Calculated properties

When Ag2 Al2 Cu1 Ir1 (P-4m2, #115) (pressurized to 8 GPa) is calculated with PBEsol, the length of lattice vector a is 4.276 Å, the unit cell dimension c is 5.399 Å, the calculated density is 8.837 g/cc, the average distance from each atom to its closest neighbor is 2.445 Å, the shortest bond length from Ag to its first coordination sphere is 2.429 Å and the longest Ag–neighbour distance in the first coordination sphere is 2.765 Å.
We ran LDA on zircon-type scandium phosphate (remark: doubtful) and found that its directionally averaged hole effective mass (harmonic mean) is 2.392 m_e.
Measurements on TiO2 (anatase, I41/amd) find a smallest direct gap of 3.5 eV. We ran PBEsol+U on titanium dioxide(B) and found that its calculated lowest direct band-gap energy E_dir is 3.335 eV.
We ran PBE on a sheet of antimony telluride (ε_biax = -3% in plane) and found that its CBM depth below vacuum is 3.84 eV.
When NaY2CuS4 (Cmcm) is calculated with PBEsol (remark: without LO-TO splitting), the highest optical phonon frequency at Γ is 340 cm⁻¹.
When NaF (Fm-3m) is measured, the volume is 12.49 Å³/atom (341 K, diffraction). When rock-salt sodium fluoride is calculated with PBE+D3(BJ), the atomic volume is 12.4 Å3/atom.
When Pb2 S3 Se3 Sn4 (P2/m, #10) (+1.6% equibiaxial strain in (001)) is calculated with PBE, the calculated VBM–CBM gap is 0.00 eV.
When nickel disilicide (Fm-3m, #225) (-1.6% axial strain in the [001] direction) is calculated with GFN1-xTB (tight binding), the softest optical mode frequency at q = 0 (negative if unstable) is 170.9 cm⁻¹.
We ran GW (G0W0 from PBE) on Hf1 S1 Se1 (P2/m, #10) and found that its calculated VBM–CBM gap is 1.11 eV.
When MnP-type NiSi (Pnma) (-1% biaxial strain in the (001) plane) is calculated with PBE, the longest Si–neighbour distance in the first coordination sphere is 2.650 Å and the perpendicular strain ε_⊥ along the (001) normal is 1.035 %.
We ran PBE on TaVC2 (P4/mmm) and found that its single-crystal elastic constant C13 is 128.6 GPa, its single-crystal elastic constant C33 is 670.2 GPa, its single-crystal elastic constant C44 is 174.1 GPa, its VRH Poisson's ratio is 0.224, its aggregate compressional wave velocity V_P is 7.533 km/s and its aggregate shear-wave velocity V_S is 4.491 km/s.
Measurements on HfO2 (phase not stated) find a formation enthalpy of -1120 kJ/mol (298 K). We ran PBE on cubic HfO2 (Fm-3m) and found that its heat of formation is -3.48 eV atom⁻¹.
When Se3 Te5 Ti4 (Pm, #6) is calculated with PET-OMat-S (machine-learned potential) (remark: doubtful: it includes the strain energy of another functional's geometry), the heat of formation is -0.86 eV atom⁻¹.
We ran PBEsol on FeSi (P6/mmm) and found that its atomic volume is 12.8 Å3/atom.
When O7 Sc2 Si1 Sn1 (Cm, #8) is calculated with rigid-ion Morse (force field) (remark: doubtful: it relaxed to a cell whose proportions differ from the given one's by over 8%), the atomic volume is 13.5 Å3/atom.
When a sheet of Ge1 S2 Sb2 Te2 is calculated with HSE06@PBE, the calculated lowest direct band-gap energy E_dir is 1.496 eV.
When Be1 Pb1 S1 Se1 (Pmm2, #25) is calculated with PET-OMat-S (machine-learned potential), the softest optical mode frequency at q = 0 (negative if unstable) is 72.16 cm⁻¹.
When Co6 Ge4 Hf1 Si2 (P-6m2, #187) (-1% equibiaxial strain in (11-20)) is calculated with PBEsol, the atomic volume is 12.2 Å3/atom.
We ran PW91 on C2 Pb1 Si1 (P3m1, #156) and found that its calculated VBM–CBM gap is 0.69 eV.
When Ga4 In1 N6 Y1 (Cm, #8) is calculated with revPBE (remark: doubtful: it includes the strain energy of another functional's geometry), the heat of formation is -0.46 eV atom⁻¹.
When Na3FeO4 (Pmn21) is calculated with LDA (remark: doubtful: the gap is so narrow that the bands may be crossed or inverted), the calculated VBM–CBM gap is 0.07 eV.
We ran Stillinger-Weber (force field) on wurtzite zinc selenide (P63mc, #186) (-1.2% equibiaxial strain in (10-10)) and found that its softest optical mode frequency at q = 0 (negative if unstable) is 75.26 cm⁻¹.
When GaP (R-3m) (-1% biaxial strain in the (11-20) plane) is calculated with r²SCAN+D4, the energy relative to the unstrained structure is 2.512 meV/atom and the average in-plane stress (tensile positive) is -2.030 GPa.
When Cr1 F6 Nb1 (I4/mmm, #139) (+3% equibiaxial strain in (001)) is calculated with PBE, the net magnetic moment μ is 0.38 μB per atom.